## (103)-oriented TiMo7 surface [P4/mmm, #123]
DFT-r2SCAN results
surface energy γ: 3.30 J/m²

## MgCdSn2As4 [I-4, #82], temperature: 300, carriers: holes, doping: 19
r2SCAN's bands with HSE06's correction to the gap (with spin-orbit coupling) results
theoretical SOC-corrected band gap: 0.76 eV

## MnCr2O4 [Fd-3m, #227]
DFT-HSE06 results
theoretical electronic band gap: 3.93 eV
observed: band gap = 2.5 eV (single crystal, 10 K, optical conductivity onset from reflectivity)

## Dy6Ni2Sn [Immm, #71]
r2SCAN+rVV10 results
mass per unit volume: 9.03 g/cm^3
formation energy ΔE_cp relative to the most competing phases: 37 meV/atom
density of states at the Fermi energy: 0.81 per eV per atom

## (001)-oriented ZrNbB2 surface [Amm2, #38]
r2SCAN+rVV10 results
surface energy γ: 2.54 J/m²

## (110)-oriented CuAl2-type FeGe2 surface
DFT-r2SCAN results
O adsorption energy (r2SCAN): 0.018 eV

## NbCo4Ga3 [Im-3m], (110) surface
DFT-r2SCAN results
H adsorption energy (r2SCAN): -0.65 eV
r²SCAN adsorption energy of OH: -1.316 eV
difference in adsorption energy (H minus OH) at the r2SCAN level: 0.67 eV

## Ba8SrAu4TaO16 [P1, #1]
DFT-r2SCAN results
formation energy from the elements: -2.16 eV/atom